Calculated properties

Q: What does PBE give for ordered CuIn0.5Al0.5O2 in #164 (1.5 GPa)?
A: The change in volume is -1.132 %.

Q: What does PBEsol give for a two-dimensional (2D) nanosheet of ordered W0.5Mo0.5Se2?
A: The ionization potential is 5.25 eV.

Task: estimate the MACE-MPA-0 (machine-learned potential) result for CsCl-type ScRu (8 GPa) (remark: without LO-TO splitting).
Answer: highest zone-center phonon 183 cm-1

Q: What does PET-OMat-S (machine-learned potential) give for YScPb in I4/mmm?
A: The volume is 27.5 Å³/atom.

Q: What does PET-OMAD-S (machine-learned potential) give for NbN (niobium nitride) in #109 (-1.5% (001) biaxial strain) (remark: without LO-TO splitting)?
A: The highest zone-center phonon is 577 cm-1.

Task: estimate the PBE result for ZnS (zinc sulfide) in #156.
Answer: theoretical smallest direct gap 2.025 eV
As measured, ZnS (β, F-43m) has a band gap of 3.54 eV (300 K).

Task: estimate the PBEsol result for α-vanadium pentoxide in #59 (-1.2% (001) biaxial strain).
Answer: hole mass (harmonic mean over directions) 3.577 m_e, energy relative to the unstrained cell 2.573 meV/atom and mean in-plane stress, positive in tension -2.879 GPa

Q: What does rev-vdW-DF2 give for MoSeS (molybdenum sulfide selenide) in #164 (under uniaxial strain of -1% in the [11-20] direction)?
A: The energy relative to the unstrained cell is 1.232 meV/atom and the uniaxial stress, positive in tension is -1.948 GPa.

Task: estimate the PBEsol result for c-boron arsenide (applied [110]–[001] shear of +3.38%).
Answer: static dielectric constant 10.0

Q: What does MACE-MPA-0 (machine-learned potential) give for Pb5OS4 in #139?
A: The formation energy is -0.58 eV/atom.

Task: estimate the PBE result for InAlGe in #194 (8 GPa) (remark: doubtful).
Answer: density of states within about 0.2 eV of the Fermi level 0.487 states/eV per atom

Task: estimate the PBE+U result for Cs2Co3HfF12 in #166.
Answer: volume 17.7 Å³/atom

Q: What does PBE give for a sheet of MoReS2Se2 (+1.5% biaxial strain in its plane) (remark: doubtful)?
A: The work function is 4.71 eV.

Q: What does PBE give for Fe5B2Si in #140?
A: The magnetic moment is 1.08 μB/atom.
When Fe5B2Si (I4/mcm) is measured, the net moment is 1.13 μB/atom (at 5 K, from the magnetisation in 5 T, on a polycrystal).

Q: What does PBEsol give for NiAs-type PtSn (under uniaxial strain of -0.5% in the [0001] direction)?
A: The density of states within about 0.2 eV of the Fermi level is 0.365 states/eV per atom, the mean Fermi velocity is 10.05 10⁵ m/s, the energy relative to the unstrained cell is 0.460 meV/atom and the uniaxial stress, positive in tension is -1.340 GPa.

Task: estimate the rigid-ion Morse (force field) result for TiSiO4 (titanium orthosilicate) in #65 (-3% (001) biaxial strain).
Answer: lowest optical phonon at the zone centre (negative if imaginary) -123.8 cm⁻¹

Task: estimate the PBE result for ordered Mg0.5Zn0.5O in #156 (-3% (0001) biaxial strain).
Answer: hole mass (harmonic mean over directions) 1.012 m_e

Q: What does HSE06@PBE give for InAl3Sb4 in Pmm2 (-0.75% biaxial strain in the (100) plane)?
A: The theoretical band gap is 1.36 eV.

Q: What does PBE give for ordered LiTa0.5Nb0.5O3 in #146 (applied [1-100]–[11-20] shear of +3%)?
A: The hole mass (harmonic mean over directions) is 1.924 m_e.

Q: What does PBEsol give for Ga3ScAl2N6 in P31m?
A: The volume is 11.5 Å³/atom.

Q: What does CHGNet 0.3.0 (machine-learned potential) give for bcc gold?
A: The volume is 18.2 Å³/atom.
As measured, Au (Fm-3m) has a volume of 16.96 Å³/atom (diffraction).

Task: estimate the r2SCAN+D3(BJ) result for AgAl in #187 (+2.4% (0001) biaxial strain).
Answer: density of states within about 0.2 eV of the Fermi level 0.228 states/eV per atom, mean Fermi velocity 10.15 10⁵ m/s, energy relative to the unstrained cell 10.67 meV/atom and mean in-plane stress, positive in tension 4.474 GPa

Q: What does rev-vdW-DF2 give for GeSb2Se4 in #160 (remark: doubtful: the gap is so narrow that the bands may be inverted)?
A: The electron effective mass is 0.18 m_e.

Task: estimate the BLYP result for TiSi3O8 in #156.
Answer: hole mass (harmonic mean over directions) 1.504 m_e